* rhombohedral Sc2CaSnO6 in R3, no. 146: DFT (PBEsol) mh* (harmonic average over directions) 2.617 mₑ, polycrystalline shear modulus in the Voigt-Reuss-Hill approximation 70.66 GPa, aggregate Young's modulus Y (VRH) 184.5 GPa, C11 278.2 GPa, C12 135.6 GPa
* Ba2SrPbTe4 in P2/m: M11 calculated band gap 6.91 eV
* tetragonal BaScGa in P4/nmm, no. 129: DFT (PBEsol) formation enthalpy -0.38 eV per atom
* cubic ordered Hf0.25Zr0.75IrAs in P-43m, no. 215: AM05 mh* (harmonic average over directions) 0.177 mₑ, polycrystalline shear modulus in the Voigt-Reuss-Hill approximation 67.04 GPa, aggregate Young's modulus Y (VRH) 178.4 GPa, highest Γ-point phonon frequency of the simulation cell 251.2 cm^-1, formation energy referenced to the F-43m phases of ZrIrAs and HfIrAs -0.381 meV atom⁻¹, Poisson's ratio (Voigt–Reuss–Hill average) 0.330
* luzonite-type In0.25Ga0.75P: PBEsol0 average volume per atom 21.0 Å3/atom
* orthorhombic Cs2AuAs in Cmcm, no. 63: PET-MAD-S 1.6 (machine-learned potential) bulk modulus B0 17 GPa
* full-Heusler CrCo2Al, -1% biaxial strain in the (001) plane: DFT (r2SCAN) D(E) averaged from about 0.2 eV below to about 0.2 eV above EF 0.627 states/eV per atom, mean carrier speed at the Fermi energy 2.025 10⁵ m/s, degree of spin polarisation around EF 92.92 %, largest on-site spin moment 1.572 μB, E(ε) − E(0) 2.032 meV atom⁻¹, half-trace of the in-plane stress tensor (compression negative) -2.808 GPa
* cubic ZrIrAgIn in F-43m, no. 216, on the lattice of ZrIrCuIn: hybrid DFT (HSE06) (remark: without LO-TO splitting) maximum zone-center phonon frequency (no LO-TO splitting) 204 cm^-1
* tetragonal Cs2Sr2AsBi in P4mm, no. 99: DFT (r2SCAN) ε∞ (isotropic average) 5.781, direction-averaged n(0) 2.404
* CdHgZn2S4 in R3m: EV93 electron band mass 0.17 mₑ
* AlInO2 in I4mm, +2% uniaxial strain along [110]: DFT (LDA) calculated band gap 2.11 eV
* tetragonal NbF4 in I4/mmm, no. 139: r2SCAN+D3(BJ) unit-cell edge length a 4.074 Å, theoretical density 4.271 g/cm³, ⟨dNN⟩ 1.939 Å, mean nearest-neighbour (NN) distance of niobium for a coordination number of 6 1.983 Å; vs measured: a = 4.081, c = 8.162 Å (powder X-ray diffraction), density = 4.01 g/cm³ (tetragonal, 298 K)
* monoclinic Ti4AlSn in C2/m, no. 12: r2SCAN-L D(E) averaged from about 0.2 eV below to about 0.2 eV above EF 0.683 states/eV per atom
* rhombohedral Al7P6As in R3m, no. 160: PET-MAD-S 1.6 (machine-learned potential) polycrystalline shear modulus in the Voigt-Reuss-Hill approximation 46.24 GPa, aggregate Young's modulus Y (VRH) 115.8 GPa, C11 148.8 GPa, C12 47.51 GPa, C13 37.60 GPa, C33 159.3 GPa
* cubic BeZn3S4 in P-43m, no. 215: PET-OMat-S (machine-learned potential) lowest q = 0 optical phonon frequency ν_opt (minus sign if imaginary) 93.48 cm^-1
* tetragonal ordered NbTaGe0.5Si0.5 in P4mm, no. 99: BEEF-vdW D(E) averaged from about 0.2 eV below to about 0.2 eV above EF 0.555 states/eV per atom
* rhombohedral VTe2 in R3m, no. 160: r2SCAN+D3(BJ)-ATM total magnetic moment per atom 0.33 μB per atom
* trigonal AgCuBr6 in P312, no. 149: DFT (r2SCAN) average volume per atom 25.6 Å3/atom
* tetragonal Na2Bi2O2SSe in P4mm, no. 99: DFT (PBEsol) average volume per atom 18.8 Å3/atom
* orthorhombic Y2Mn2CoNiGe4 in C222, no. 21: DFT (r2SCAN) D(E) averaged from about 0.2 eV below to about 0.2 eV above EF 0.418 states/eV per atom, degree of spin polarisation around EF 4.09 %, largest on-site spin moment 3.580 μB
* rhombohedral CdSiCl6 in R-3, no. 148: DD-r2SCANH+SOC calculated band gap 4.87 eV
* orthorhombic Hf2Nb2CN3 in Pmm2, no. 25: DFT (PBEsol) bulk modulus B0 297 GPa
* Lu2TeSeH2 in P-6m2, 1 + 1 superlattice: PET-OMat-S (machine-learned potential) polycrystalline shear modulus in the Voigt-Reuss-Hill approximation 54.16 GPa, aggregate Young's modulus Y (VRH) 129.5 GPa, C11 132.7 GPa, C12 40.24 GPa, C13 34.54 GPa, C33 154.2 GPa
* monoclinic ordered CdGeP1.5As0.5 in C2, no. 5: GLLB-SC electron band mass 0.07 mₑ